Simulation summary

## LiIO3 (space group P63)
DFT-PBEsol results
electronic permittivity: 4.02
expt.: electronic permittivity 3.06 (along c, measured optical dielectric tensor)